{"compound": "1T-TaS2", "space_group": "P-3m1", "method": "rev-vdW-DF2", "V/N [A^3/atom]": 19.1, "observed": "TaS2 (Fmm2): volume = 35.06 Å³/atom (diffraction)"}
{"compound": "monoclinic BaSr2Cd3O6", "space_group": "C2", "method": "DFT-HSE06", "ρ_calc [g/cm^3]": 5.636, "mean nearest-neighbour distance [Å]": 2.228, "cell parameter a [Å]": 10.56, "cell parameter along the b axis [Å]": 5.906, "c-axis length [Å]": 7.047, "β (conventional cell) [deg]": 90.59}
{"compound": "monoclinic ordered Sr1.5Ca1.5Si5", "space_group": "C2", "method": "DFT-HSE06", "V/N [A^3/atom]": 22.9}
{"compound": "rhombohedral MnCr2SnSe6", "space_group": "R3", "method": "DFT-r2SCAN", "V/N [A^3/atom]": 22.1}